In experiments on bulk Fe2O3 (α), the band gap is 2.2 eV (300 K, indirect). When Fe2O3 (10-11) (#167) (5.8 Å slab) is calculated with DFT (r2SCAN), the calculated band gap is 0.00 eV.
When a sheet of WMo2S4Te2 is calculated with rSCAN, the calculated band gap is 1.62 eV.
When the (010) surface of TaNb3O8 (Cmmm) (3.5 Å film) is calculated with DFT-LDA, the calculated band gap is 0.00 eV.
Measurements on SnO (P4/nmm) find a band gap of 0.7 eV (indirect, approximate). When tetragonal SnO is calculated with optB88-vdW, the calculated band gap is 0.52 eV.
When Mg0.5Zn0.5O (alloy, P63mc) is measured, the band gap is 4.5 eV (film). We ran HSE06+D3(BJ) on ordered Mg0.5Zn0.5O (10-10) (#166) (5.2 Å slab) and found that its calculated band gap is 1.83 eV.
When Ti3GeAs4O2 (#1) is calculated with DFT (PBE), the calculated band gap is 0.00 eV.
As measured, Ta2O5 (phase not stated) has a band gap of 4.0 eV (n-type). When the (001) surface of B-Ta2O5 (C2/c) (5.4 Å film) is calculated with optB86b-vdW, the calculated band gap is 2.73 eV.
When Li2Au5 (100) (#12) (14.0 Å slab) is calculated with DFT (PBEsol), the calculated band gap is 0.00 eV.
When PdNiGe2 (Pmc21) is calculated with BLYP, the calculated band gap is 0.00 eV.
We ran DFT (PBEsol) on orthorhombic BaGeO3 (001) (19.3 Å slab) and found that its calculated band gap is 3.43 eV.
As measured, La3In (Pm-3m) has a band gap of 0 eV (a metal, no gap). We ran DFT (PBE) on L12 La3In (#221) and found that its calculated band gap is 0.00 eV.
We ran HSE06@PBE on AlCl3 (Pm-3m) and found that its calculated band gap is 2.03 eV.